DFT results

[HSE] NaSnO(AsO4) in C2/c: net moment = 0.00 μB/atom
[r²SCAN] Ac2Ir in Pnma: shear modulus = 17 GPa, Young's modulus = 45 GPa
[r²SCAN] wurtzite-stannite copper cadmium germanium sulfide in Pmn2₁: energy of the cheapest swap of two unlike atoms = 0.37 eV
[HSE] titanium oxide sulfate (TiO(SO₄)) in P2₁2₁2₁: calculated least direct gap = 4.26 eV
[r²SCAN] dicobalt silicide (Co₂Si) in P6̄2m: net moment = 0.68 μB/atom
[r²SCAN] La2MgRh4Ge3 in P-4m2, (112) surface: work function = 3.70 eV
[r2SCANh] MgHf₃N in Pm3̄m: energy of formation = -0.69 eV/atom
[r2SCAN+rVV10] AgCuInAlTe4 in I-4, (101) surface: surface energy = 0.47 J/m2
[r²SCAN] Zr₉C₄O₂(101̄1) in P3̄c1: surface energy = 2.03 J/m2
[vdW-DF3-opt2] ScInO in R3̄m: density = 5.55 g/cm³, energy above competing phases = 89 meV/atom, states at Fermi level = 0.47 per eV per atom
[the study of a molecule's splitting in DFT (r2SCAN, on a path from the gas that only a learned potential relaxed)] UTaC₂(101̄4) in R3̄m (remark: on (10−14)): barrier to splitting gaseous H2O in r2SCAN = 0.00 eV
[r²SCAN] SrZrSi₂O₇ in P2₁/c: bulk modulus = 108 GPa
[r2SCAN+U] Ca₈La₈Co₇InNb₈O₄₈ in P1: bulk modulus = 156 GPa
[BEEF-vdW] GdCoGa2 in Cmmm: energy of formation = -0.49 eV/atom
[r²SCAN] ThTaN₃ in Pm3̄m: density = 11.42 g/cm³, energy above competing phases = 227 meV/atom, cohesive energy = 7.14 eV/atom
[r2SCAN+rVV10] scandium digermanide (ScGe₂) in Cmcm, (111)-oriented surface: surface energy = 1.16 J/m2
[r2SCAN+rVV10] MgPtIn(101) in Pnma (remark: perhaps lowered by a distortion): surface energy = 1.13 J/m2
[r²SCAN] Ba₂Mg₁₆Ga in R3m: mean energy of a set of vacancies = 1.05 eV
[r²SCAN] Gd2LuNi9 in R3m, elements: metals: energy of the cheapest swap of two unlike atoms = -0.11 eV
[r2SCAN+rVV10] NaSbSe₂ in R3̄m: net moment = 0.00 μB/atom
[r2SCANh] vanadium(III) nitride (VN) in I4/mmm: volume = 9.1 Å³/atom; vs experiment: VN (Fm-3m): volume = 8.77 Å³/atom (diffraction)
[r²SCAN] WGe in P2₁3: energy of the cheapest swap of two unlike atoms = 2.11 eV
[vdW-DF3-opt2] Th₂SiI₂ in P3̄m1: density = 7.30 g/cm³, energy above competing phases = -74 meV/atom, states at Fermi level = 0.41 per eV per atom
[DD-RSH-CAM with spin-orbit coupling] CuZn₂AlS₄ in I4̄2m: calculated excess of the least direct gap over the band gap by DD-RSH-CAM = 0.00 eV
[r2SCAN+U] Sc2VO5 in P1: shear modulus = 77 GPa, Young's modulus = 202 GPa
[r2SCAN+rVV10] NaAlO2 in Pna21, (100) surface: surface energy = 1.52 J/m2
[r2SCAN+rVV10] Ba₃AlP₃ in Cmce: energy of formation = -1.25 eV/atom
[HSE06+D3] CdPd7Se16O40 in P-1: energy of formation = -0.67 eV/atom
[r²SCAN] HfCoAl₂ in Cmcm: energy of formation = -0.52 eV/atom
[r²SCAN] MgZr₃ in Pm3̄m, face: (1 1 1): surface energy of the lowest termination of (111) = 0.99 J/m², work function of the lowest termination of (111) = 4.07 eV
[r²SCAN] BiMg₂O₂(PO₄) in Cmcm: electronic permittivity by r2SCAN = 3.31
[r2SCANh] SrHg₁₂Cd₁₁O₂₄ in C2/m: net moment = 0.00 μB/atom